First-principles data

At the GGA-PBEsol level, Ga2Al3P3N2 (R3m) shows a lowest optical phonon at the zone centre (negative if imaginary) of 65.57 cm⁻¹. At the r²SCAN level, Ga$_2$InYN$_4$ (I$\bar{4}$, tetragonal) shows a lattice constant a of 4.891 Å, a lattice constant c of 9.269 Å, a density of 5.980 g/cm³, a mean distance to the nearest neighbour of 2.025 Å, a shortest distance from In to its first shell of neighbours of 2.181 Å and a longest distance from In to its first shell of neighbours of 2.181 Å. Experiment gives unstrained CdO (Fm-3m) an optical gap of 2.5 eV. According to HSE, B1 CdO (+2.4% equibiaxial strain in (001)) (remark: doubtful) has a calculated band gap of 0.8 eV. According to r²SCAN, Cd3Sc3As3SeS2 (Cm) has a density of 4.241 g/cm³, a mean distance to the nearest neighbour of 2.561 Å, a lattice constant a of 7.395 Å, a lattice constant b of 12.81 Å, a lattice constant c of 7.365 Å and a β of the conventional cell of 109.5 °. At the r²SCAN level, Sn$_6$Se$_5$Te (C2/m, monoclinic) (lattice parameters set to Pb$_6$Se$_5$Te values) shows a mean distance to the nearest neighbour of 2.947 Å and a mean distance from the Sn site to its 6 nearest neighbours of 3.123 Å. According to r²SCAN, LaPt3 (Pm-3m) has a resistivity at 300 K of 13 μΩ cm. According to r²SCAN, GaSc$_2$Mg (P4/mmm, tetragonal) has a density of 3.746 g/cm³, a mean distance to the nearest neighbour of 3.007 Å and a mean distance from the Ga site to its 12 nearest neighbours of 3.079 Å. At the GGA-PBEsol level, In2GaNAs2 (P3m1) shows an energy of formation of 0.0 eV per atom. At the r²SCAN level, Sn$_2$GaMn$_6$Si$_3$ (Cmmm, orthorhombic) (pressure: 16 GPa) shows a net moment of 0.5 μB per atom. At the BEEF-vdW level, AlIn$_4$Sb$_5$ (Imm2, orthorhombic) shows a calculated band gap of 0.0 eV. At the HSE level, SiSn (P6$_3$mc, hexagonal) ((0001) in-plane biaxial strain of -1.5%, no out-of-plane cell relaxation) shows a mean distance to the nearest neighbour of 2.571 Å, a shortest distance from Sn to its first shell of neighbours of 2.570 Å and a longest distance from Sn to its first shell of neighbours of 2.597 Å. In experiments on ScF3 (Pm-3m), the volume is 16.15 Å³/atom (300 K, diffraction). According to HISS, cubic ScF$_3$ has a volume of 16 Å³ per atom. According to GGA-PBEsol, Cs2SiAsP (Ima2) has a mean electronic relative permittivity of 6.111 and a long-wavelength refractive index (mean over directions) of 2.472. At the MACE-MPA-0 (machine-learned potential) level, Ni$_2$Sr$_2$Si$_5$Ge (Amm2, orthorhombic) (pressure: 4 GPa) shows a lowest optical phonon at the zone centre (negative if imaginary) of 105.2 cm⁻¹. At the HSE level, CuAgLa$_2$Si$_2$ (P$\bar{6}$m2, hexagonal) shows a lowest optical phonon at the zone centre (negative if imaginary) of 33.84 cm⁻¹. According to optB88-vdW, W$_3$Te$_5$S (Cm, monoclinic) has an energy of formation of -0.2 eV per atom.